{"compound": "In6AsP2Sb3", "space_group": "P31m", "method": "DFT-PBE", "lattice constant a [Å]": 7.738, "lattice constant c [Å]": 7.368, "density [g/cm³]": 5.177, "mean distance to the nearest neighbour [Å]": 2.677, "shortest distance between two atoms [Å]": 2.592}
{"compound": "GeSe2", "space_group": "Ibam", "method": "PBE+D3(BJ)", "lattice constant a [Å]": 6.058, "lattice constant b [Å]": 9.070, "lattice constant c [Å]": 6.137, "density [g/cm³]": 4.542, "mean distance to the nearest neighbour [Å]": 2.394, "mean distance from Se to its 2 nearest neighbours [Å]": 2.394, "experiment": "GeSe2 (amorphous): density 4.22 g/cm³"}
{"compound": "InS", "space_group": "P63/mmc", "method": "PBE+D3(BJ)", "lattice constant a [Å]": 3.884, "lattice constant c [Å]": 16.16, "density [g/cm³]": 4.621, "mean distance to the nearest neighbour [Å]": 2.535, "mean spacing of the layers [Å]": 8.080, "experiment": "InS (orthorhombic, Pnnm): density 5.2 g/cm³ (298 K)"}
{"compound": "InSc2N3", "space_group": "Amm2", "method": "DFT-PBEsol", "lattice constant a [Å]": 4.564, "lattice constant b [Å]": 3.717, "lattice constant c [Å]": 19.35}
{"compound": "In2AlAsSb2", "space_group": "F222", "method": "DFT-r2SCAN", "lattice constant a [Å]": 3.159, "lattice constant b [Å]": 7.838, "lattice constant c [Å]": 23.89, "density [g/cm³]": 6.457, "mean distance to the nearest neighbour [Å]": 2.801, "mean distance from In to its 6 nearest neighbours [Å]": 3.029}
{"compound": "NaYBi", "space_group": "I4/mmm", "method": "DFT-PBEsol", "lattice constant a [Å]": 4.777, "lattice constant c [Å]": 16.65, "density [g/cm³]": 5.610, "mean distance to the nearest neighbour [Å]": 3.205, "shortest distance between two atoms [Å]": 3.201}
{"compound": "HfSiC2", "space_group": "R3m", "method": "DFT-r2SCAN", "lattice constant a [Å]": 3.300, "lattice constant c [Å]": 16.67}
{"compound": "ordered Hf0.25Zr0.5Ti0.25O2", "space_group": "I-42m", "method": "DFT-PBE", "lattice constant a [Å]": 5.062, "lattice constant c [Å]": 10.51}
{"compound": "Zr2N", "space_group": "P42/mnm", "method": "DFT-PBEsol", "lattice constant a [Å]": 5.369, "lattice constant c [Å]": 3.273, "density [g/cm³]": 6.915, "mean distance to the nearest neighbour [Å]": 2.249, "shortest distance between two atoms [Å]": 2.249}
{"compound": "AlB3P4", "space_group": "P-43m", "method": "DFT-PBEsol", "lattice constant a [Å]": 4.786}
{"compound": "ordered CuIn0.5Al0.5O2", "space_group": "C2/m", "system": "Pd dopant on a Cu site, with 25% palladium", "method": "DFT-PBE", "lattice constant a [Å]": 11.86, "lattice constant b [Å]": 3.082, "lattice constant c [Å]": 5.474, "mean distance from the doped site to its 2 nearest neighbours [Å]": 2.011, "change in volume per atom [%]": 1.089}
{"compound": "ordered Sn0.5Ge0.5Se0.5Te0.5", "space_group": "Pmm2", "system": "Cu dopant on a Ge site, doped with 25% copper, biaxially strained by -0.75% in the ordered crystal's own (001) plane", "method": "DFT-PBEsol", "lattice constant a [Å]": 4.122, "lattice constant b [Å]": 5.866, "lattice constant c [Å]": 4.452, "mean distance from the doped site to its 4 nearest neighbours [Å]": 2.619, "change in volume per atom [%]": -0.856}
{"compound": "SnGeSi4N8", "space_group": "Pm", "method": "DFT-PBE", "lattice constant a [Å]": 7.801, "lattice constant b [Å]": 3.036, "lattice constant c [Å]": 7.950}
{"compound": "chalcopyrite CdGeAs2", "space_group": "I-42d", "system": "Ga substituting for Cd, 25% Ga", "method": "DFT-r2SCAN", "lattice constant a [Å]": 5.943, "lattice constant c [Å]": 11.38, "mean distance from the doped site to its 4 nearest neighbours [Å]": 2.496, "change in volume per atom [%]": -0.726}
{"compound": "ordered ScGa0.5Al0.5O3", "space_group": "R3", "method": "DFT (LDA)", "lattice constant a [Å]": 5.061, "lattice constant c [Å]": 13.61}
{"compound": "PdTe2", "system": "(10-10)-oriented film, with a thickness of about 10 Å", "method": "DFT-PBEsol", "lattice constant a [Å]": 4.039, "lattice constant b [Å]": 5.074, "mean distance to the nearest neighbour [Å]": 2.651, "height between the outermost atoms [Å]": 9.136}
{"compound": "ordered Rb0.5K0.5Br0.5I0.5", "space_group": "P4/mmm", "system": "Ba dopant on a Rb site, with 25% barium", "method": "DFT-PBE", "lattice constant a [Å]": 5.054, "lattice constant c [Å]": 7.276, "mean distance from the doped site to its 6 nearest neighbours [Å]": 3.376, "change in volume per atom [%]": 3.678}
{"compound": "Zr2TiMoSi4", "space_group": "Pm", "method": "DFT-PBE", "lattice constant a [Å]": 5.140, "lattice constant b [Å]": 3.737, "lattice constant c [Å]": 6.732, "density [g/cm³]": 5.632, "mean distance to the nearest neighbour [Å]": 2.535, "mean distance from Mo to its 7 nearest neighbours [Å]": 2.688}
{"compound": "Pt2CuAl6", "space_group": "I4/mmm", "method": "DFT-PBE", "lattice constant a [Å]": 4.160, "lattice constant c [Å]": 17.77, "density [g/cm³]": 6.649, "mean distance to the nearest neighbour [Å]": 2.543, "shortest distance between two atoms [Å]": 2.522}
{"compound": "Co3NiSi8", "space_group": "I4/mmm", "method": "DFT (LDA)", "lattice constant a [Å]": 5.292, "lattice constant c [Å]": 10.61}
{"compound": "Ca2CuO2Cl2", "space_group": "I4/mmm", "method": "DFT-PBEsol", "lattice constant a [Å]": 3.827, "lattice constant c [Å]": 14.88, "density [g/cm³]": 3.758, "mean distance to the nearest neighbour [Å]": 2.304, "shortest distance between two atoms [Å]": 1.913, "experiment": "a = 3.867, c = 15.041 Å (tetragonal K2NiF4-type, 300 K, diffraction)"}
{"compound": "Mg2PCl", "space_group": "R3m", "system": "S dopant on a Cl site, 1/7 substitution", "method": "DFT-PBE", "lattice constant a [Å]": 4.212, "lattice constant c [Å]": 20.17, "mean distance from the doped site to its 4 nearest neighbours [Å]": 2.498, "change in volume per atom [%]": -0.686}
{"compound": "YN", "space_group": "P63/mmc", "system": "Si dopant on a N site, 1/24 substitution", "method": "DFT-r2SCAN", "lattice constant a [Å]": 4.056, "lattice constant c [Å]": 4.935, "mean distance from the doped site to its 5 nearest neighbours [Å]": 2.636, "change in volume per atom [%]": 2.520}
{"compound": "NaS", "space_group": "Cmcm", "system": "Ca dopant on a Na site (site 2 of 2), doped with 25% calcium and biaxially strained by +1.5% in the (11-20) plane", "method": "DFT-PBEsol", "lattice constant a [Å]": 4.284, "lattice constant b [Å]": 7.834, "lattice constant c [Å]": 10.19, "mean distance from the doped site to its 6 nearest neighbours [Å]": 2.894, "change in volume per atom [%]": -3.030}